First-principles data

Compound, Symmetry, Case, Method, Result, measured
Mg2SiO4, P-3m1, +3% biaxial strain in the (0001) plane, DFT (PBEsol), V/N 11.0 Å³ per atom, unstrained Mg2SiO4 (Pnma): volume = 10.34 Å³/atom (diffraction)
TiPtS3Te, P3m1, -, PBEsol+SOC, DOS within ~0.2 eV of EF 0.263 states/eV per atom, -
monoclinic AgCdGaSe₃, #8, -, r²SCAN+D3(BJ)-ATM, V/N 25.9 Å³ per atom, -
TiTa2B4, Immm, -, LAK, V/N 10.3 Å³ per atom, -
monoclinic Be₂CdZnSe₂S₂, #5, -, PET-MAD-S 1.6 (machine-learned potential), frequency of the lowest Γ-point optical mode (negative values denote imaginary frequencies) 93.27 cm⁻¹, -
trigonal RbGeO₆I, #149, -, hybrid DFT (HSE06), formation energy -1.11 eV atom⁻¹, -
orthorhombic RhCu₃, #47, -, DFT-LDA, formation energy 0.08 eV atom⁻¹, -
MoS2, P42/mnm, -, DFT (PBEsol), V/N 17.9 Å³ per atom, MoS2 (R3m): volume = 17.73 Å³/atom (diffraction)